First-principles data

Cd4 Hg3 Te7 (P1), neutral cadmium-on-mercury antisite (CdHg) (site 3 of 3), 28-atom supercell; HSE06; computed largest eigenvalue gap in the neighborhood of the Fermi level 0.867 eV; computed HOMO-LUMO energy gap ΔEHL 0.867 eV
H6 Li4 Os1 (R-3c); HSE06; computed largest eigenvalue gap in the neighborhood of the Fermi level 4.017 eV; computed HOMO-LUMO energy gap ΔEHL 4.017 eV
Ge1 Na1 P1 (P3m1), neutral krypton in an interstitial position (Krᵢ), 72-atom supercell; HSE06; computed largest eigenvalue gap in the neighborhood of the Fermi level 1.317 eV; computed HOMO-LUMO energy gap ΔEHL 1.317 eV
Ga1 In3 S3 Se1 (Pm), neutral indium vacancy defect (VIn) (next to 1 In, 2 S and 1 Se), 32-atom supercell; PBEsol (remark: doubtful: it relaxed to a cell whose proportions differ from the given one's by over 8%); computed largest eigenvalue gap in the neighborhood of the Fermi level 0.372 eV; computed HOMO-LUMO energy gap ΔEHL 0.000 eV
BaTeO4 (P21/c), P substituting for O (site 2 of 4), 1 in 32; r2SCAN; computed largest eigenvalue gap in the neighborhood of the Fermi level 1.633 eV; computed HOMO-LUMO energy gap ΔEHL 1.633 eV
SbTeBr (C2/m); rVV10; computed largest eigenvalue gap in the neighborhood of the Fermi level 0.612 eV; computed HOMO-LUMO energy gap ΔEHL 0.612 eV
Mo2 S1 Se2 Te1 (R3m); HSE06; computed largest eigenvalue gap in the neighborhood of the Fermi level 0.802 eV; computed HOMO-LUMO energy gap ΔEHL 0.802 eV
wolframite-type MgWO4 (P2/c), Re substituting for W, 1 in 4; HSE06; computed largest eigenvalue gap in the neighborhood of the Fermi level 2.466 eV; computed HOMO-LUMO energy gap ΔEHL 1.765 eV; net μ_spin per cell 1 μ_B; vs lab value: MgWO4 (P2/c): optical gap = 4.17 eV (at an unstated temperature, by ultraviolet–visible spectroscopy, on a sample made by solid-state reaction)